First-principles data

Formula, Space group, System, Method, Remark, Result, expt.
LiI, Fm-3m, -, DFT-LDA, -, hole mass (harmonic mean over directions) 0.714 m_e; shear modulus (Hill average) 17.13 GPa; Young's modulus (Hill average) 42.13 GPa; elastic constant C11 49.27 GPa; elastic constant C12 14.31 GPa; elastic constant C44 16.91 GPa, "shear modulus = 10.89 GPa (NaCl structure, polycrystal, 298 K, Voigt-Reuss-Hill average of single-crystal constants, from single-crystal elastic constants), Young's modulus = 27.45 GPa (NaCl structure, polycrystal, 298 K, Voigt-Reuss-Hill average of single-crystal constants, from single-crystal elastic constants), C11 = 28.5 GPa (300 K), C12 = 14 GPa (300 K), C44 = 14.07 GPa (NaCl structure, single crystal, 298 K, adiabatic, ultrasonic)"
Al3GaP4, P-43m, -, GW (G0W0 from PBE), -, calculated band gap 2.20 eV, -
Heusler TiRu2Al, Fm-3m, -, optB88-vdW, -, volume 14.1 Å³ per atom, -
MgZnO2, P4/mmm, +1.2% biaxial strain in the (001) plane, AM05, -, calculated band gap 1.51 eV, "MgZnO2 (alloy, P63mc): band gap = 4.5 eV (film)"
MgO, Fm-3m, -, SCAN, -, calculated smallest direct gap 5.640 eV, "band gap = 7.7 eV (direct, optical)"
WSiC2, R3m, -, r²SCAN, -, density 8.431 g/cm³; mean distance to the nearest neighbour 1.930 Å; lattice constant a 3.100 Å; lattice constant c 16.75 Å; mean distance from the W site to its 4 nearest neighbours 2.052 Å, -
YGaN2, P3m1, -3% biaxial strain in the (0001) plane, GGA-PBE, -, mean electron mass 0.16 electron masses, -
InGa2AlAs4, P-4m2, on the lattice of InGa2AlP4, DFT-LDA, -, mean electron mass 0.29 electron masses, -
rock salt magnesium sulfide, Fm-3m, -, GW (G0W0 from PBE), -, calculated band gap 4.16 eV, -
rock salt lanthanum monoselenide, Fm-3m, -, GGA-PBE, -, volume 28.4 Å³ per atom, volume = 27.65 Å³/atom (diffraction)
rock salt tantalum carbide, -, -, r²SCAN, -, volume 11.1 Å³ per atom, volume = 11.04 Å³/atom (diffraction)
Cu2TlS2, I4/mmm, -, GGA-PBEsol, without LO-TO splitting, top optical phonon 296 cm⁻¹, -
cubic aluminum antimonide, -, -, GGA-PBEsol, -, lattice constant a 6.168 Å; density 4.210 g/cm³; mean distance to the nearest neighbour 2.671 Å; mean distance from Sb to its 4 nearest neighbours 2.671 Å, "a = 6.136 Å (sphalerite, 298 K), density = 4.22 g/cm³ (zincblende)"
MoHfC2, P-3m1, -, GGA-PBE, -, density of states within about 0.2 eV of the Fermi level 0.390 states/eV per atom; mean Fermi velocity 3.352 10⁵ m/s, -
Hf2Pd, I4/mmm, +0.5% biaxial strain in the (001) plane, PBE+SOC, -, density of states within about 0.2 eV of the Fermi level 0.584 states/eV per atom; mean Fermi velocity 4.844 10⁵ m/s, -
YAu2, I4/mmm, on the lattice of ScAu2, GGA-PBEsol, -, mean distance to the nearest neighbour 2.868 Å; mean distance from the Y site to its 10 nearest neighbours 2.879 Å, -